Computed values

When rhombohedral GeMoO2 (space group R-3m) (-2% uniaxial strain along [11-20]) is calculated with GGA-PBEsol (remark: without LO-TO splitting), the highest-frequency Γ mode without LO–TO splitting is 589 cm^-1.
We ran PET-OMAD-S (machine-learned potential) on cubic cesium rubidium vanadium nitride (CsRbV2N4) (space group F-43m) (+2% uniaxial strain along [110], other dimensions held) and found that its strain energy per atom is 3.601 meV per atom and its σ_uniaxial (tensile > 0) is 3.282 GPa.
When orthorhombic FeMn2Mo3Nb3W3 (space group Imm2) is calculated with TM, the density of states within about 0.4 eV of the Fermi energy is 0.618 states/eV per atom, the electron spin polarization in an energy window around EF is 17.65 % and the max. atomic spin moment ms is 1.541 μ_B.
We ran MACE-MPA-0 (machine-learned potential) on MgAgAl4 (space group C2/m) and found that its lowest optical phonon frequency at Γ (imaginary shown as negative) is 72.99 cm^-1.
When monoclinic Pt3Pd6TlCd2 intermetallic (space group C2/m) is calculated with HSE, the E_f is -0.33 eV atom⁻¹.
We ran r²SCAN on tetragonal At2Cl2Cs2Pb (space group I4/mmm) (at 1.5 GPa) and found that its average volume per atom is 42.0 Å^3/atom.
We ran HSE on Ca2RuGaN (space group P4/mmm) and found that its lowest optical phonon frequency at Γ (imaginary shown as negative) is -29.22 cm^-1.
We ran MACE-MPA-0+D3(BJ) (machine-learned potential) on monoclinic AsCl2IZn3 (space group Pm) and found that its Voigt–Reuss–Hill shear modulus is 13.72 GPa, its polycrystalline Young's modulus (Hill) is 35.65 GPa, its VRH Poisson's ratio is 0.299, its longitudinal wave speed cL in a polycrystal is 3.401 km/s, its transverse sound velocity vt of the polycrystalline aggregate is 1.821 km/s and its Debye temperature from elastic wave velocities is 202.1 K.
We ran GGA-PBEsol on rhombohedral cesium lithium iodide (Cs4LiI5) (space group R-3m) (remark: without LO-TO splitting) and found that its highest-frequency Γ mode without LO–TO splitting is 201 cm^-1.
When orthorhombic vanadium nickel silicide (V2NiSi2) (space group Immm) is calculated with r²SCAN, the unit-cell parameter a is 3.569 Å, the unit cell dimension b is 4.894 Å, the unit cell dimension c is 7.142 Å, the ρ is 5.772 g/cm³ and the ⟨dNN⟩ is 2.336 Å.
We ran SCAN on tetragonal Ag2Au intermetallic (space group I4/mmm) (+1% biaxial strain in the (001) plane) and found that its average volume per atom is 17.0 Å^3/atom.
Measurements on AsSe3Tl3 (R3m) find a volume of 28.50 Å³/atom (diffraction). When rhombohedral AsSe3Tl3 (space group R3m) is calculated with GGA-PBEsol, the average volume per atom is 27.8 Å^3/atom.
When Ni2CuAl (space group I4/mmm) (-1% biaxial strain in the (001) plane) is calculated with HSE, the calculated energy band gap is 0.00 eV.
We ran PET-OMat-S+D3(BJ) (machine-learned potential) on monoclinic yttrium scandium indium nitride (YScIn2N4) (space group C2/m) and found that its Voigt–Reuss–Hill shear modulus is 92.00 GPa, its polycrystalline Young's modulus (Hill) is 233.9 GPa, its VRH Poisson's ratio is 0.271, its longitudinal wave speed cL in a polycrystal is 6.548 km/s, its transverse sound velocity vt of the polycrystalline aggregate is 3.670 km/s and its Debye temperature from elastic wave velocities is 520.5 K.
When trigonal CMoNTi (space group P-3m1) is calculated with PET-MAD-S 1.6 (machine-learned potential), the bulk modulus B is 252 GPa.
We ran DFT-LDA on SrCd5 (space group P6/mmm) (remark: without LO-TO splitting) and found that its highest-frequency Γ mode without LO–TO splitting is 161 cm^-1.